[RPBE] WGeSi (Cmcm), (001) surface, 11.6 Å film: workfunction = 4.3 eV
[PBEsol] Al2Ga4P2As3Sb (Cm, No. 8): V/N = 23 Å^3/atom
[LDA] Al6As2PSb3 (P31m), neutral P-on-Al antisite (next to 1 As and 3 Sb), 36-atom cell: calculated E_LUMO − E_HOMO = 0.000 eV
[r²SCAN+D3(BJ)] TaW2MoS8 (Pmm2): unit cell dimension a = 3.210 Å, b = 12.26 Å, cell parameter along the c axis = 5.566 Å
[PBEsol] sphalerite-type CdSe(1 1 0) surface, 4.4 Å thick film: EA = 3.8 eV; vs measured: CdSe (P63mc): electron affinity = 4.87 eV (photoemission ionisation energy minus band gap)
[PBE] CaCo2As2 (I4/mmm, No. 139): V/N = 17 Å^3/atom
[PET-OMat-S (machine-learned potential)] Co2SbAsS2(0 0 1) surface (P2_1, No. 4), 11.5 Å thick film: surface formation energy = 0.8 J/m^2
[PBE] InAlP2 (Pmc2_1, No. 26): calculated band gap = 1.5 eV; vs measured: Al0.5In0.5P (alloy, F-43m): smallest direct gap = 2.61 eV (film, 6e+17 carriers per cm³, p-type cladding layer in laser structure, photoreflectance)
[PBEsol] HfMoC(11-20) surface (P3m1, No. 156), 4.7 Å thick film (remark: doubtful: it includes the strain energy of another functional's geometry): surface formation energy = 2.9 J/m^2
[SCAN] Pb2SO, 2D sheet: ionization potential (IP) = 4.4 eV
[HSE06@PBE] CdGeO3 (R-3c), (11-20) surface, 5.3 Å film: calculated band gap = 2.7 eV
[r2SCAN] Ca2VN3 (C2/c), (001) surface, 11.5 Å film: surface formation energy = 1.2 J/m^2
[WC] BaCa2As2(1 0 0) surface (Cmc2_1, No. 36), 6.9 Å thick film: ionization potential (IP) = 3.0 eV
[PBE] hexagonal diamond (C): V/N = 6 Å^3/atom; vs measured: volume = 5.66 Å³/atom (diffraction)
[PBEsol] Sr3NbTi2O9 (P4/mmm, No. 123): electronic DOS in a window of about ±0.4 eV centered on the Fermi energy = 0.176 states/eV per atom
[PBEsol] BaSnF4 (P4/nmm, No. 129), 2D sheet, layer count 2: ionization potential (IP) = 5.6 eV